First-principles data

[DFT-r2SCAN] Ni4Sn (space group R-3m): formation energy = 0.42 eV/atom
[DFT-PBEsol] MgCd3 (space group Pmmn): cell volume per atom = 20.5 Å^3/atom; vs measured: MgCd3 (P63/mmc): volume = 21.22 Å³/atom (diffraction)
[DFT-HSE06] CsBaP (space group F-43m): cell volume per atom = 41.7 Å^3/atom
[DFT-PBEsol] CaPdAgSn2 (space group F222), ordered I-4m2 structure: cell volume per atom = 23.1 Å^3/atom
[PET-OMAD-S (machine-learned potential)] Sc4BAs2 (space group I4/mmm): minimum optical phonon frequency ω_min at the Γ point (imaginary modes negative) = 107.0 1/cm
[DFT-PBEsol] Ti3Ni3Ge2Si (space group Imm2): formation energy = -0.76 eV/atom
[DFT-r2SCAN] RhCo3Ni2Pt6 (space group I4/mmm) (remark: doubtful): cell volume per atom = 13.6 Å^3/atom
[DFT (LDA)] PtNi (space group R-3m): average DOS within approximately ±0.2 eV of the Fermi level = 1.658 states/eV per atom, ⟨vF⟩ = 3.087 10⁵ m/s, spin polarisation in the vicinity of the Fermi level = -59.40 %, highest spin magnetic moment among all atomic sites = 0.716 μB; vs measured: Ni0.5Pt0.5 (alloy, Fm-3m): ordered moment = 0.28 μB (for Ni, magnetic diffuse neutron scattering)
[rVV10] C4H8N2OS (space group P21/c), at 4 GPa (remark: doubtful: the cell isn't fully relaxed; without LO-TO splitting): highest phonon wavenumber at q = 0 (without LO–TO splitting) = 3439 1/cm
[DFT-PBEsol] K5Br4I (space group C2/m), with the lattice vectors of Tl5Br4I (remark: doubtful): hole eff. mass (directional harmonic avg.) = 1.499 m_e
[DFT-r2SCAN] RuTi3Al4 (space group P4/mmm): c33 = 157.9 GPa, c44 = 121.5 GPa, ν_VRH = 0.304, longitudinal sound velocity vl (polycrystalline) = 6.847 km s⁻¹, transverse wave speed cT in a polycrystalline solid = 3.632 km s⁻¹, θD^el = 486.1 K
[PET-OMAD-S (machine-learned potential)] CaTiIrAl (space group P4222): cell volume per atom = 16.7 Å^3/atom
[optB88-vdW] WMo3S6Se2 (space group Imm2), at 0.5 GPa: effective mass of electrons = 0.65 m_e
[revTPSS] Zr2RuSi3 (space group P63/mmc) (remark: doubtful: it includes the strain energy of another functional's geometry): formation energy = -0.90 eV/atom
[SCAN] Li8Cu (space group I4/mmm): calculated band gap Eg = 0.00 eV
[SCAN] KCuH3 (space group I4/mmm): calculated band gap Eg = 0.56 eV
[HSE06+D3(BJ)] C16H8F2N2S2 (space group P21/c): effective mass of electrons = 2.21 m_e
[SCAN+rVV10] Cu2HgSnSe4 (space group Amm2) (remark: doubtful: it includes the strain energy of another functional's geometry): energy per atom referenced to the I-42m atomic arrangement = 47.03 meV/atom
[MACE-MPA-0 (machine-learned potential)] Ge3Sn3Si2 (space group Cm), +1% biaxial strain in the (001) plane: E(ε) − E(0) = 1.151 meV/atom, mean in-plane stress (negative in compression) = 0.686 GPa
[DFT-HSE06] Cd3Hg2ZnTe6 (space group Cm), (001) in-plane biaxial strain of +3%: calculated Eg (direct) = 0.711 eV
[DFT (LDA)] Ag2SbF8 (space group C2/m) (remark: doubtful: it includes the strain energy of another functional's geometry): formation energy = -1.85 eV/atom
[DFT-HSE06] CsInMo2O8 (space group P-3m1), [11-20] axis strained uniaxially by +2.4%: mean transverse strain ε_trans = -0.803 %
[DFT (LDA)] GdHgGa (space group P63/mmc): magnetic moment = 2.41 μB/atom
[PET-OMat-S (machine-learned potential)] SrIrNiBiSb (space group P4/nmm): c44 = 32.86 GPa, ν_VRH = 0.333, longitudinal sound velocity vl (polycrystalline) = 3.475 km s⁻¹, transverse wave speed cT in a polycrystalline solid = 1.740 km s⁻¹, θD^el = 206.1 K